[B3LYP] Hf5Sn3 in P63/mcm, no. 193: cell volume per atom = 22.5 Å^3/atom [lab value: volume 21.79 Å³/atom (diffraction)]
[PBE+U] CdFe2O4 spinel ferrite: cell volume per atom = 12.3 Å^3/atom
[optB86b-vdW] Ba2InSbSe5 in Cmc21: cell volume per atom = 29.9 Å^3/atom [lab value: volume 29.56 Å³/atom (153 K, diffraction)]
[r2SCAN meta-GGA] B2Bi4O9 in P21/c, no. 14: cell volume per atom = 13.7 Å^3/atom [lab value: volume 13.55 Å³/atom (diffraction)]
[BEEF-vdW] alpha-quartz-type AsGaO4: cell volume per atom = 14.7 Å^3/atom [lab value: volume 13.63 Å³/atom (293 K, diffraction)]
[optB88-vdW] Ni31Si12 in P321: cell volume per atom = 11.1 Å^3/atom [lab value: volume 11.01 Å³/atom (diffraction)]
[r2SCAN+D4] Fe2P in P-62m, no. 189: cell volume per atom = 10.9 Å^3/atom [lab value: volume 11.46 Å³/atom (295 K, diffraction)]
[DFT-LDA] hcp Zn: cell volume per atom = 13.5 Å^3/atom [lab value: volume 15.21 Å³/atom (diffraction)]
[optB86b-vdW] tetragonal CsO2 in I4/mmm, no. 139: cell volume per atom = 22.7 Å^3/atom [lab value: volume 24.55 Å³/atom (diffraction)]
[HSE06+D3] CuHgO6Se2 in P21/c, no. 14: cell volume per atom = 14.3 Å^3/atom [lab value: volume 14.51 Å³/atom (293 K, diffraction)]
[r2SCAN0] Cs2CdGe3S8 in P212121: cell volume per atom = 29.9 Å^3/atom [lab value: volume 28.32 Å³/atom (293 K, diffraction)]
[rev-vdW-DF2] bytízite (Cu3SbSe3): cell volume per atom = 20.6 Å^3/atom [lab value: volume 20.70 Å³/atom (diffraction)]
[HSE06 hybrid DFT] monoclinic GeP (remark: it relaxed far from the starting structure): cell volume per atom = 24.0 Å^3/atom [lab value: volume 20.75 Å³/atom (90 K, diffraction)]
[HSE06+D3] Cu3Au-type HfRh3: cell volume per atom = 14.3 Å^3/atom [lab value: volume 14.96 Å³/atom (diffraction)]
[r2SCAN+D4] NaP2S6Yb in P-1, no. 2: cell volume per atom = 22.0 Å^3/atom
[rev-vdW-DF2] Te3Tl2 in Cc, no. 9: cell volume per atom = 35.0 Å^3/atom [lab value: volume 32.91 Å³/atom (diffraction)]
[DFT-LDA] skutterudite LaOs4Sb12: cell volume per atom = 23.3 Å^3/atom
[revPBE] corundum-type Mg4Nb2O9: cell volume per atom = 11.3 Å^3/atom [lab value: volume 10.79 Å³/atom (diffraction)]
[DFT (PBEsol)] Ba3Bi2O9Te in P-3c1, no. 165: cell volume per atom = 16.3 Å^3/atom [lab value: volume 16.41 Å³/atom (diffraction)]
[r2SCAN+D4] hexagonal CrSi2: cell volume per atom = 11.5 Å^3/atom [lab value: volume 12.02 Å³/atom (diffraction)]
[rev-vdW-DF2] rock-salt BaO in Fm-3m, no. 225: cell volume per atom = 21.1 Å^3/atom
[DFT (PBEsol)] AgBiP2Se6 in R-3: cell volume per atom = 25.2 Å^3/atom [lab value: volume 25.30 Å³/atom (293 K, diffraction)]
[PBE0] BrCdHgS in Cmmm, no. 65: cell volume per atom = 28.4 Å^3/atom
[rev-vdW-DF2] B21W5 in P63/m, no. 176: cell volume per atom = 8.5 Å^3/atom
[LAK] hcp Dy: cell volume per atom = 34.1 Å^3/atom [lab value: volume 31.53 Å³/atom (49 K, diffraction)]
[B3LYP] Sm2O3 in C2/m: cell volume per atom = 15.4 Å^3/atom [lab value: volume 14.97 Å³/atom (diffraction)]
[rev-vdW-DF2] chalcopyrite GeP2Zn in I-42d, no. 122: cell volume per atom = 20.2 Å^3/atom [lab value: volume 20.05 Å³/atom (diffraction)]
[DFT-LDA] rock-salt CrN in Fm-3m: cell volume per atom = 8.1 Å^3/atom [lab value: volume 8.92 Å³/atom (diffraction)]
[vdW-DF2] titanite (CaO5SiTi) in C2/c, no. 15: cell volume per atom = 12.2 Å^3/atom [lab value: volume 11.43 Å³/atom (diffraction)]
[PBE+D3] IrSi3 in P63mc: cell volume per atom = 15.2 Å^3/atom [lab value: volume 13.57 Å³/atom (diffraction)]
[revPBE+D3] akimotoite (MgO3Si) in R-3, no. 148: cell volume per atom = 8.8 Å^3/atom [lab value: volume 8.75 Å³/atom (diffraction)]
[PET-MAD (a learned potential that was trained on r2SCAN), at its own relaxed structure and not DFT's] MgCu2-type Al2Ca: cell volume per atom = 21.3 Å^3/atom [lab value: volume 21.49 Å³/atom (diffraction)]